Computed values

Crystal; Space group; Case; Theory; Remark; Formation energy per atom [eV per atom]; experiment
MgSbSe2I; C2/m; -; HSE06; -; -0.8; -
KAs; P212121, no. 19; -; PET-OMAD-S (machine-learned potential); -; -0.4; formation enthalpy = -102.9 kJ/mol (298 K)
FrCdP; P4/nmm; -; r²SCAN; -; -0.4; -
Sr2ZnAsBi; Cmc21; -; r²SCAN; -; -1.0; -
CoNi5Al9; R3, no. 146; -; r²SCAN; -; -0.6; -
Si3Ge2Sn; I-4m2, no. 119; -; MACE-MPA-0 (machine-learned potential); -; 0.1; -
Ti3Ru2Pt; P4/mmm, no. 123; -; HSE06; doubtful: it includes the strain energy of another functional's geometry; -0.9; -
Na2RaSnSe4; I-42m; -; PBEsol; -; -1.1; -
PtS2Cl2; C2/m, no. 12; sheet, 1-layer; vdW-DF2; doubtful: it includes the strain energy of another functional's geometry; -0.4; -
Mg3Y4Bi; R-3m; -; r²SCAN; -; -0.3; -
GaAl2As3; Pm, no. 6; -; HSE06; doubtful: it includes the strain energy of another functional's geometry; -0.6; -
CdAl4SbAs3Se; Pm; -; PBEsol; -; -0.4; -
HfSbS4; C2/m, no. 12; -; rVV10; -; -0.9; -
HfTa2MoC4; I-4m2, no. 119; -; PBEsol; -; -0.6; -
RuCoNi; C2/m, no. 12; -; MACE-MPA-0 (machine-learned potential); -; 0.1; -
Co2Zr3Ge4; C2/m, no. 12; -; r²SCAN; -; -0.6; -
Pt4Se3S; Pm-3m, no. 221; -; SevenNet-l3i5 (machine-learned potential); -; 0.1; -
Cd2HgSSe2; P3m1, no. 156; -; PBEsol; -; -0.5; -
Ba2Au5Ga; I4mm; -; r²SCAN; -; -0.6; -
RuO2; P42/mnm, no. 136; -; r²SCAN; -; -1.2; formation enthalpy = -305.1 kJ/mol, or -1.054 eV/atom (298 K, Kubaschewski thermochemical tables)
TaMo2Se3S3; Cm, no. 8; -; MACE-MPA-0 (machine-learned potential); doubtful: it includes the strain energy of another functional's geometry; -0.8; -
Ga4PBiSb2; P-42m, no. 111; -; r²SCAN; -; -0.2; -
Ta2NbVO10; Pm, no. 6; -; PBEsol; -; -2.6; -
Nb3W6TaMo2; Immm, no. 71; -; SCAN+rVV10; -; -0.1; -
Ti3NbMo5; Imm2; -; PET-MAD-S 1.6 (machine-learned potential); -; -0.1; -
HfB; Cmcm, no. 63; -; HSE06; doubtful: it includes the strain energy of another functional's geometry; -0.8; HfB (phase not stated): formation enthalpy = -47 kcal/mol (298 K)
Sc4Ru2PdGa; R-3m, no. 166; -; HSE06; doubtful: it includes the strain energy of another functional's geometry; -0.8; -
Fe6Ga4Si3Ge5; Amm2; -; r2SCAN+rVV10; doubtful: it includes the strain energy of another functional's geometry; 0.0; -
NaGdSe2; R-3m; -; optPBE-vdW; doubtful: it includes the strain energy of another functional's geometry; -1.8; -
ScCuSSe; C2/m, no. 12; -; r2SCAN+SOC; doubtful: it includes the strain energy of another functional's geometry; -1.4; -
In2SbBi; I-42d, no. 122; -; SCAN; doubtful: it includes the strain energy of another functional's geometry; -0.1; -
Zr4Pd3PtIn8; I4/mmm, no. 139; -; PET-OMat-S (machine-learned potential); -; -0.4; -